Computed values

[DD-RSH-CAM] Ag2Ga2S3Te in C2, no. 5, biaxial ε_∥ = -1.5%, (001) plane: theoretical smallest direct gap = 2.342 eV
[SOGGA] Nb2H in C222, no. 21: Poisson's ratio (Hill average) = 0.400, longitudinal speed of sound in a polycrystal = 5.487 km/s, transverse speed of sound in a polycrystal = 2.243 km/s, elastic Debye temperature = 324.9 K
[HSE06+D3] trifluorosilane in Cmc21, no. 36, under 3 GPa pressure: volume = 11.9 Å³ per atom
[LDA+U] Mg2SnGeO6 in C2/m, no. 12: theoretical smallest direct gap = 2.433 eV
[DFT-PBEsol] sodium indate in R3m, no. 160: volume = 12.7 Å³ per atom
[DFT (r2SCAN)] MgCu2SiSe4 in Pmn21, no. 31, +1.2% [010] uniaxial strain: lattice constant a = 7.916 Å, lattice constant b = 6.863 Å, lattice constant c = 6.499 Å, density = 4.660 g/cm³, mean distance to the nearest neighbour = 2.360 Å, shortest distance from Mg to its first shell of neighbours = 2.563 Å [measured: MgCu2SiSe4 (Pmn21): a = 7.953, b = 6.797, c = 6.507 Å (293 K, diffraction, on the paper's own axes); unstrained MgCu2SiSe4 (orthorhombic, Pmn21): density = 4.676 g/cm³ (single crystal, calculated from X-ray cell)]
[DFT-PBEsol] Na2BaO2 in P-3m1, no. 164: long-wavelength refractive index (mean over directions) = 1.909, birefringence (extraordinary less ordinary index) = -0.062
[DFT (LDA)] InSiS3 in C2/m, no. 12: mean electron effective mass = 0.41 electron masses
[r²SCAN+D3(BJ)-ATM] BaSr2Al2MoO9 in P-3m1, no. 164: mean electronic relative permittivity = 4.654, long-wavelength refractive index (mean over directions) = 2.157
[DFT-PBEsol] TiRhGe in P-62m, no. 189: volume = 14.8 Å³ per atom
[PET-OMat-S (machine-learned potential)] WCu2Ni in Pmmm, no. 47 (remark: without LO-TO splitting): highest zone-center phonon frequency = 239 cm⁻¹
[LAK] Sr4Ga6O12Te in I-43m, no. 217 (remark: doubtful: it includes the strain energy of another functional's geometry): formation energy = -2.48 eV per atom
[DFT (r2SCAN)] InGa2AlP2N2 in Pmm2: mean distance from P to its 4 nearest neighbours = 2.346 Å
[mBEEF] Sr2CuGa3 in Pmm2 (remark: doubtful: it includes the strain energy of another functional's geometry): formation energy = -0.41 eV per atom
[hybrid DFT (HSE06)] Ta4NbBi in Amm2, no. 38: density of states within about 0.4 eV of the Fermi level = 0.505 states/eV per atom, highest zone-centre vibration of the computed cell = 223.9 cm⁻¹, energy of mixing from Nb5Bi and Ta5Bi in the Cmmm structure = 3.352 meV/atom
[r²SCAN-L] GaAl5N6 in P31m, no. 157: mean electron effective mass = 0.31 electron masses
[HSE12s] BaPdAgGa in R3m, no. 160: lowest optical phonon at the zone centre (negative if imaginary) = 52.53 cm⁻¹
[PET-OMAD-S (machine-learned potential)] InAlO3 in R3c, no. 161: volume = 10.2 Å³ per atom
[hybrid DFT (HSE06)] TaVIr2 in I-4m2, no. 119: density of states within about 0.2 eV of the Fermi level = 0.534 states/eV per atom, mean Fermi velocity = 4.257 10⁵ m/s, shear modulus (Hill average) = 84.46 GPa, Young's modulus (Hill average) = 232.1 GPa, elastic constant C11 = 390.2 GPa, elastic constant C12 = 333.8 GPa
[PET-OMAD-S (machine-learned potential)] Hf2GaC in P63/mmc, no. 194: volume = 15.9 Å³ per atom
[PBEsol+SOC] Sc2SbS in R3m, no. 160: density of states within about 0.2 eV of the Fermi level = 0.660 states/eV per atom, mean Fermi velocity = 2.840 10⁵ m/s
[rev-vdW-DF2] CsKWO2F4 in Cm, no. 8, biaxial ε_∥ = +3%, (001) plane: energy relative to the unstrained cell = 4.921 meV/atom, mean in-plane stress, positive in tension = 1.427 GPa
[PET-OMAD-S+D3(BJ) (machine-learned potential)] orthorhombic SiS2 in Ibam: lowest optical phonon at the zone centre (negative if imaginary) = 90.80 cm⁻¹
[DFT (r2SCAN)] Cd2Sn2As2BiSb in C2, no. 5, under 0.5 GPa pressure: lowest optical phonon at the zone centre (negative if imaginary) = 32.74 cm⁻¹
[MACE-MPA-0 (machine-learned potential)] CdZnGe2Bi4 in I-4, -4.5% biaxial strain in the (001) plane: lowest optical phonon at the zone centre (negative if imaginary) = 15.42 cm⁻¹
[DFT (LDA)] Rb2CaMgF6 in Fm-3m: volume = 14.3 Å³ per atom
[hybrid DFT (HSE06)] CsK2TlCl4 in P2/m, no. 10: volume = 35.4 Å³ per atom
[DFT (r2SCAN)] Mo6PtCu in Pm-3, no. 200: resistivity at 300 K = 41.9 μΩ cm
[hybrid DFT (HSE06)] GaB2NAs2 in P3m1, at 3 GPa: theoretical band gap = 0.95 eV
[DFT-PBEsol] ScIn2AlO6 in C2/m, no. 12: hole mass (harmonic mean over directions) = 1.214 m_e, shear modulus (Hill average) = 89.08 GPa, Young's modulus (Hill average) = 229.3 GPa, Poisson's ratio (Hill average) = 0.287, longitudinal speed of sound in a polycrystal = 7.061 km/s
[HISS+SOC] LiAgZnSiSe4 in I-4, no. 82: bulk modulus = 50 GPa
[DFT-PBEsol] TiPdSn in P63/mmc, no. 194: formation energy = -0.59 eV per atom